GGA-PBEsol run on SnZnO3 [R32] finished: calculated minimum direct band gap = 1.252 eV; vs experimental value: SnZnO3 (R-3): band gap 3.7 eV (powder, optical absorption)
CAM-B3LYP run on Te2O2SeS [Pm], biaxial ε_∥ = -1%, (001) plane finished: strong-absorption onset (α = 10 μm⁻¹) = 5.598 eV, reflectivity at 589 nm = 18.97 %, RI at 589 nm = 2.543, optical extinction coefficient at a wavelength of 589 nm = 0.000, RI at 193 nm = 4.231, optical extinction coefficient at a wavelength of 193 nm = 1.679
r²SCAN run on Al5Cu3NiPt [Cm] finished: mass per unit volume = 6.951 g/cc, average nearest-neighbor distance ⟨d_NN⟩ = 2.445 Å, lattice parameter a = 12.05 Å, unit-cell edge length b = 4.045 Å, unit-cell edge length c = 6.744 Å, conventional unit cell angle β = 122.6 deg
CHGNet 0.3.0 (machine-learned potential) run on wurtzite AlP, biaxial ε_∥ = -1.5%, (0001) plane finished: E(ε) − E(0) = 1.288 meV atom⁻¹, half-trace of the in-plane stress tensor (compression negative) = -0.848 GPa
r²SCAN+D3(BJ) run on PSe2 [C2] finished: average volume per atom = 26.3 Å³ per atom
AM05 run on Pb2HfSrO6 [F-43m] finished: ΔE_f = -2.01 eV atom⁻¹
r²SCAN run on InNi2Cu2Y [P-4m2] finished: lattice parameter a = 5.015 Å, unit-cell edge length c = 7.089 Å, mass per unit volume = 8.349 g/cc, average nearest-neighbor distance ⟨d_NN⟩ = 2.621 Å
LDA run on Sn4AlAg3La2 [P-4m2] finished: average DOS within approximately ±0.2 eV of the Fermi level = 0.255 states/eV per atom
r²SCAN run on WCo2Ni [P4/mmm], +2.4% uniaxial strain along [001] finished: average volume per atom = 11.5 Å³ per atom
rVV10 run on C4H4TlI3N2 [P-1] finished: ΔE_f = -0.18 eV atom⁻¹
HSE run on SnPtS2Te2 [Imm2], +1% uniaxial strain along [010] (remark: doubtful) finished: calculated minimum direct band gap = 0.260 eV
PET-OMAD-S (machine-learned potential) run on MAX-phase GaMo2C finished: ΔE_f = -0.19 eV atom⁻¹
rev-vdW-DF2 run on OsCl4 [Cmmm] finished: lattice parameter a = 7.949 Å, unit-cell edge length b = 8.110 Å, unit-cell edge length c = 3.593 Å, mass per unit volume = 4.761 g/cc, average nearest-neighbor distance ⟨d_NN⟩ = 2.318 Å; vs experimental value: a = 7.929, b = 8.326, c = 3.56 Å (experimental cell quoted from Inorg. Chem. 16, on the paper's own axes); OsCl4 (cubic, P4332): density 4.38 g/cm³
PET-MAD-S 1.6 (machine-learned potential) run on Mg4Hg3CdS2Se6 [Cm], uniaxial strain ∥ [010]: +1% finished: E(ε) − E(0) = 0.375 meV atom⁻¹, longitudinal stress in uniaxial tension (+) or compression (−) = 0.445 GPa
MS2 run on TlYbS2 [P63/mmc] (remark: 4f levels left out) finished: hole effective mass m_h* harmonically averaged over directions = 0.344 m_0
r²SCAN run on ZrGe2Si3N8 [Pm] finished: average volume per atom = 12.1 Å³ per atom